Computed values

r2SCAN+D3(BJ)-ATM run on Hf2SiGe3N8 (space group C2/m) finished: V/N = 10.8 Å3/atom
PBEsol run on ScLu3Se3O4 (space group Amm2) finished: V/N = 16.2 Å3/atom
r2SCAN run on cadmium zinc selenide Cd3ZnSe4 (space group I-42m) finished: V/N = 27.2 Å3/atom
r2SCAN+D3(BJ) run on titanium sulfide TiS2 (space group Cm) finished: V/N = 19.1 Å3/atom [experiment: TiS2 (C2/m): volume 39.12 Å³/atom (diffraction)]
HSE06 run on Ni-Cu compound NiCu2 (space group P-3m1), uniaxial strain ∥ [11-20]: +1.5% finished: V/N = 11.4 Å3/atom
rVV10 run on Ti4N4At3Br (space group Fmm2) finished: V/N = 21.7 Å3/atom
MACE-MPA-0 (machine-learned potential) run on Ga2NSb (space group Pmc21) (remark: doubtful: it relaxed to a cell whose proportions differ from the given one's by over 8%) finished: V/N = 19.2 Å3/atom
r2SCAN-L run on MnP-type WP (space group Pnma), (010) biaxial strain, ε = +1% finished: V/N = 14.9 Å3/atom [experiment: unstrained WP (Pnma): volume 14.39 Å³/atom (diffraction)]
r2SCAN+SOC run on SnHf2N MAX phase finished: V/N = 16.6 Å3/atom
PBEsol run on AlSc2Na3Sb3H3 (space group R3) finished: V/N = 21.8 Å3/atom
LDA run on Al4CdN4Te (space group R3m) finished: V/N = 13.7 Å3/atom
MACE-MPA-0 (machine-learned potential) run on calcium hafnium vanadium nitride Ca2HfVN4 (space group P2/m) finished: V/N = 12.1 Å3/atom
r2SCAN+D3(BJ) run on strontium gold phosphide Sr2AuP (space group Fm-3m) finished: V/N = 26.0 Å3/atom
r2SCAN run on Co-Cu-Ag compound CoCu2Ag2 (space group P3m1), at 16 gigapascals finished: V/N = 13.8 Å3/atom
r2SCAN+SOC run on platinum boride Pt2B (space group P63/mmc) finished: V/N = 12.7 Å3/atom
revTPSS run on K2Rb2OBr2 (space group I4/mmm) finished: V/N = 34.4 Å3/atom
optB88-vdW run on K2H2SSe (space group Pm) finished: V/N = 23.9 Å3/atom
Stillinger-Weber (force field) run on zinc-blende ZnSe (space group F-43m), +3% uniaxial strain along [110] finished: V/N = 23.0 Å3/atom [experiment: unstrained ZnSe (F-43m): volume 22.55 Å³/atom (diffraction)]
PET-MAD-S 1.6+D3(BJ) (machine-learned potential) run on In4SbPBi2 (space group I-4) finished: V/N = 33.3 Å3/atom
r2SCAN run on YCd2BiO6 (space group R3) finished: V/N = 13.9 Å3/atom
N12 run on hafnium copper germanide Hf2CuGe (space group P4/mmm) finished: V/N = 16.8 Å3/atom
PBEsol run on lithium iridium telluride LiIrTe2 (space group P63/mmc) finished: V/N = 23.8 Å3/atom
r2SCAN run on Ru-Co-Ni-Al compound RuCoNiAl3 (space group P4mm), (001) biaxial strain, ε = -1% finished: V/N = 12.0 Å3/atom
GFN1-xTB (tight binding) run on Al4P2AsSb (space group R3m) finished: V/N = 22.3 Å3/atom
PET-OMAD-S (machine-learned potential) run on nickel phosphide NiP2 (space group Pnnm) finished: V/N = 13.5 Å3/atom [experiment: NiP2 (C2/c): volume 14.59 Å³/atom (diffraction)]
r2SCAN run on Ru3Zn (space group P-6m2), +2% biaxial strain in the (10-10) plane finished: V/N = 14.0 Å3/atom
r2SCAN run on K2NiF4-type ZrBa2O4, (001) biaxial strain, ε = -1.5% finished: V/N = 16.6 Å3/atom [experiment: unstrained ZrBa2O4 (I4/mmm): volume 17.16 Å³/atom (diffraction)]
PET-OMat-S+D3(BJ) (machine-learned potential) run on barium gallium nitride Ba3GaN3 (space group P63/m) finished: V/N = 22.8 Å3/atom
MACE-MPA-0 (machine-learned potential) run on lithium aluminum iridium oxide Li2AlIrO4 (space group P2/m), (100) biaxial strain, ε = -1% finished: V/N = 8.9 Å3/atom
rVV10 run on A15 GaV3 finished: V/N = 13.8 Å3/atom
SevenNet-l3i5 (machine-learned potential) run on stannite SnCoAg2S4, (100) biaxial strain, ε = -0.8% finished: V/N = 22.9 Å3/atom
optB88-vdW run on palladium aluminum oxide PdAlO2 (space group R-3m) finished: V/N = 10.7 Å3/atom